Calculated properties

LiNCO (Cmcm); RPA@r2SCAN; formation enthalpy: -1.0 eV per atom
MoSbBi (C2/m); TM (remark: doubtful: it includes the strain energy of another functional's geometry); formation enthalpy: 0.0 eV per atom
Cd<sub>2</sub>HfZrN<sub>4</sub> (P2/m); PET-MAD-S 1.6 (machine-learned potential) (remark: without LO-TO splitting); ω<sub>max</sub>(Γ): 612 cm⁻¹
HgCu<sub>5</sub> (P-62m); TM; formation enthalpy: 0.1 eV per atom
Ba<sub>4</sub>Zn<sub>2</sub>PNAs<sub>2</sub> (Pm), -0.5% biaxial strain in the (001) plane; SevenNet-l3i5 (machine-learned potential); strain-induced change in total energy: 0.224 meV atom⁻¹; average in-plane stress (tensile positive): -0.239 GPa
NbSi2 (Cmcm); PBEsol; volume: 15 A^3/atom; vs experiment: NbSi2 (P6222): volume 14.60 Å³/atom (diffraction)
Fe<sub>3</sub>Pt<sub>2</sub>Ni (C2/m), at 3 GPa; HSE06; electronic density of states near the Fermi level (within about 0.2 eV): 0.420 states/eV per atom; spin polarisation near the Fermi level: -47.35 %; maximum local spin moment: 3.446 μB
LaZrPt<sub>2</sub>Ge<sub>2</sub> (P-3m1); HSE06 (remark: doubtful: it includes the strain energy of another functional's geometry); formation enthalpy: -1.2 eV per atom
Na3RuF7 (Cm, monoclinic); r2SCAN; net magnetic moment μ: 0.2 Bohr magnetons per atom
Bi<sub>4</sub>Te<sub>3</sub> (R-3m); TM (remark: doubtful: it includes the strain energy of another functional's geometry); formation enthalpy: -0.2 eV per atom
Ag<sub>2</sub>Au<sub>2</sub>Sn (P3m1), on the lattice of In2Au2Sn; PBEsol; calculated bandgap: 0.0 eV
Ti<sub>4</sub>AgAl<sub>5</sub> (P4/mmm), +2.4% uniaxial strain along [001]; r2SCAN; avg. transverse strain ε<sub>T</sub>: -0.775 %
Fe<sub>2</sub>Co<sub>5</sub>Ni (I4/mmm), -1% uniaxial strain along [001]; LDA; volume: 10 A^3/atom
CaSb<sub>2</sub>RuO<sub>6</sub> (R3), -3% uniaxial strain along [0001]; HSE06 (remark: doubtful); strain-induced change in total energy: 3.189 meV atom⁻¹; stress along the uniaxial loading direction (positive for tension): -2.052 GPa
Co2Pt4AuCu (P4mm), +3% biaxial strain in the (110) plane; PET-OMat-S (machine-learned potential); strain-induced change in total energy: 13.69 meV atom⁻¹; average in-plane stress (tensile positive): 4.782 GPa
MgHg<sub>2</sub>ZnTe<sub>4</sub> (Pmm2); PBEsol; volume: 33 A^3/atom
Mg<sub>6</sub>CdAl (P4/mmm), on the lattice of Mg6InAl; HSE06; calculated bandgap: 0.0 eV
In<sub>2</sub>Sb<sub>4</sub>N<sub>3</sub>P<sub>3</sub> (P3m1); LDA; electronic density of states near the Fermi level (within about 0.4 eV): 0.365 states/eV per atom
Nb<sub>3</sub>Ni<sub>2</sub> (P6<sub>3</sub>/mmc), on the lattice of Nb3Pt2; r2SCAN; average nearest-neighbor distance: 2.614 Å; average distance from the Ni site to its 8 nearest neighbors: 2.695 Å
Sc5Cu4Al (P4/mmm); PET-OMat-S (machine-learned potential); volume: 18 A^3/atom
SnPtS<sub>3</sub>Se (Pm); LDA; hole effective mass (harmonic mean over directions): 0.696 m₀
Sc<sub>2</sub>CoAlO<sub>6</sub> (R3); SevenNet-l3i5 (machine-learned potential); lowest zone-center optical phonon frequency (negative if imaginary): 135.7 cm⁻¹
Ti<sub>2</sub>RuNiBi<sub>2</sub> (I-42d); PET-MAD-S 1.6 (machine-learned potential); volume: 19 A^3/atom
BaCu2Sb2 (P4/nmm); PET-OMat-S (machine-learned potential); formation enthalpy: -0.5 eV per atom